Crystal, Space group, System, Functional, Remark, Result, lab value
alpha-PbO, -, -, rev-vdW-DF2, without LO-TO splitting, highest Γ-point phonon frequency 396 cm^-1, -
Sn2GeSi, P3m1, under biaxial strain of +1.5% in the (0001) plane, PET-OMAD-S (machine-learned potential), -, softest optical mode frequency at q = 0 (negative if unstable) 42.72 cm^-1, -
TlMgLaMoO6, F-43m, -, PBE, -, formation enthalpy -2.3 eV atom⁻¹, -
V2MoS6, -, atomically thin sheet, PBEsol, -, CBM depth below vacuum 5.9 eV, -
Ta6CN2, P-31m, "P-31m ordered phase, 33% dissimilar pairs", r2SCAN, -, theoretical density 15.42 g cm⁻³; average distance from each atom to its closest neighbor 2.158 Å; a-axis length 5.331 Å; length of lattice vector c 9.853 Å, -
NbMo, Pm-3m, -, PBE, -, S-wave velocity of the polycrystalline material 2.932 km s⁻¹; elastic-constant Debye temperature T_D 382.0 K, "Nb0.5Mo0.5 (alloy, bcc, Im-3m): Debye temperature 380 K (calorimetric)"
rock-salt NaBr, Fm-3m, -, PBE0@PBE, -, calculated electronic band gap 6.0 eV, "band gap 7.5 eV (NaCl structure, approximate value)"
LiScO2, R-3m, -, SevenNet-l3i5 (machine-learned potential), -, formation enthalpy -3.0 eV atom⁻¹, -
Sb4Se3Te3, -, "atomically thin sheet, uniaxial ε = +2.25% along the shortest lattice translation", HSE06@PBE, -, VBM depth below vacuum 5.5 eV, -
YTiO3, Pm-3m, -, PBE, -, VRH Poisson's ratio 0.362; longitudinal sound velocity v_l (polycrystalline) 7.121 km s⁻¹; S-wave velocity of the polycrystalline material 3.312 km s⁻¹; elastic-constant Debye temperature T_D 488.9 K, -
VCo2NiSi2, Pmc21, -, revPBE, -, calculated electronic band gap 0.0 eV, -
Pd, -, under biaxial strain of +2% in the (001) plane, PBEsol, -, theoretical density 12.05 g cm⁻³; average distance from each atom to its closest neighbor 2.726 Å; shortest Pd–X distance (X in the first shell) 2.726 Å; longest Pd–neighbour distance in the first coordination sphere 2.795 Å; out-of-plane strain ε_⊥ for the (001) orientation -3.063 %, unstrained Pd (Fm-3m): density 12.02 g/cm³ (wrought metal)
Co2AgAl, P-6m2, -, LDA, -, V/N 12 Å3/atom, -
Hf4Al3, P6/mmm, -, PBE, -, N(E) within ~0.2 eV of E_F 0.418 states/eV per atom, -
NiW, R-3m, on the lattice of NiFe, PBE, -, net spin moment 0.0 μ_B/atom, -
GeSi2N4, Cc, -3% uniaxial strain parallel to [001], PBEsol, doubtful, harmonic mean of the directional hole effective masses 1.181 m_0, -
Sb2MnO5, Cmc21, -, PBE+U, -, net spin moment 0.0 μ_B/atom, -
MgNiFe4O8, R3m, under biaxial strain of -2.4% in the (0001) plane, r2SCAN, not the ground state, calculated electronic band gap 0.6 eV, "MgNiFe4O8 (alloy, Fd-3m): band gap 1.85 eV (nanostructure, diffuse reflectance)"
ZrTiV2O8, Cm, -, MACE-MPA-0 (machine-learned potential), -, B_0 139 GPa, -
WMoSSe3, P3m1, -, HSE06, -, calculated electronic band gap 1.1 eV, -
Al2TeSe, -, sheet, PBE0@PBE, doubtful, CBM depth below vacuum 3.1 eV, -
CuSbCl4, C2/m, -, PET-OMAD-S+D3(BJ) (machine-learned potential), -, formation enthalpy -0.7 eV atom⁻¹, -
Al3Ga3N4As2, P3m1, +2.4% biaxial strain in the (0001) plane, PBEsol, -, N(E) within ~0.4 eV of E_F 0.109 states/eV per atom; ΔE vs. the undeformed cell 10.19 meV atom⁻¹; ⟨σ_∥⟩ (tension positive) 4.950 GPa, -
CuScO2, P4/mmm, -, PBE, -, theoretical density 5.433 g cm⁻³; average distance from each atom to its closest neighbor 2.056 Å; a-axis length 3.877 Å; length of lattice vector c 2.857 Å; Sc-site bond length averaged over the 4 nearest neighbours 2.408 Å, -